YScN2 [No. 123], on the lattice of ScInN2 by PBEsol → Voigt–Reuss–Hill shear modulus 166.6 GPa, VRH-averaged elastic modulus E 409.4 GPa, single-crystal elastic constant C11 477.3 GPa, single-crystal elastic constant C12 185.8 GPa, single-crystal elastic constant C13 111.9 GPa, single-crystal elastic constant C33 491.0 GPa
ZrZnLa2O6 [No. 148] by PBEsol → formation energy from the elements -3.1 eV per atom
wurtzite cadmium sulfide by PBEsol → length of lattice vector a 4.130 Å, cell parameter along the c axis 6.720 Å, mass density 4.833 g cm⁻³, mean nearest-neighbour distance 2.525 Å, shortest Cd nearest-neighbour distance 2.525 Å, first-shell Cd bond distance (max.) 2.530 Å [measured: a = 4.14, c = 6.75 Å (wurtzite), density 4.83 g/cm³ (wurtzite)]
ZrSi5N8 [No. 82], -0.75% biaxial strain in the (001) plane by LDA → mean atomic volume 10 Å^3/atom
AlInSb2 [No. 115], +0.5% uniaxial strain along [100] by PBE → hole eff. mass (directional harmonic avg.) 0.058 m0, strain energy per atom 0.110 meV atom⁻¹, uniaxial stress (tension positive) 0.318 GPa
SrZrSe3 [P63/mmc] by PET-OMAD-S (machine-learned potential) → formation energy from the elements -1.5 eV per atom
Ni7Pd2Fe2Mn [No. 25], +1.6% uniaxial strain along [010] by PBE → mean atomic volume 12 Å^3/atom
AlGa3In2Sb6 [No. 25], -2.4% biaxial strain in the (100) plane by PET-MAD-S 1.6 (machine-learned potential) → mean atomic volume 30 Å^3/atom
Al2InScN4 [No. 82], -1% biaxial strain in the (001) plane by PBEsol → mean atomic volume 12 Å^3/atom
Cu2Sc [No. 139] by PBE → length of lattice vector a 3.314 Å, cell parameter along the c axis 8.371 Å, mass density 6.215 g cm⁻³, mean nearest-neighbour distance 2.697 Å, shortest Sc nearest-neighbour distance 2.739 Å, first-shell Sc bond distance (max.) 2.754 Å
anatase-type zirconia, +3% uniaxial strain along [001], other dimensions held by rigid-ion Morse (force field) → strain energy per atom 8.978 meV atom⁻¹, uniaxial stress (tension positive) 6.667 GPa
AuAg9InSn [P4mm], -1% uniaxial strain along [001] by r2SCAN → density of electronic states g(E) within roughly 0.4 eV on either side of the Fermi level 0.277 states/eV per atom, strain energy per atom 0.446 meV atom⁻¹, uniaxial stress (tension positive) -0.729 GPa
TiSi4C5 [No. 156] by PBEsol → formation energy from the elements -0.2 eV per atom
Pt5TlSi [P4/mmm], +0.75% biaxial strain in the (001) plane by AM05 → density of electronic states g(E) within roughly 0.2 eV on either side of the Fermi level 0.495 states/eV per atom
yavapaiite-type BaGeP2O8 [No. 12] by PBEsol → mean atomic volume 13 Å^3/atom [measured: volume 12.95 Å³/atom (293 K, diffraction)]
WSiC2 [Pm] by PET-MAD-S 1.6 (machine-learned potential) → formation energy from the elements 0.2 eV per atom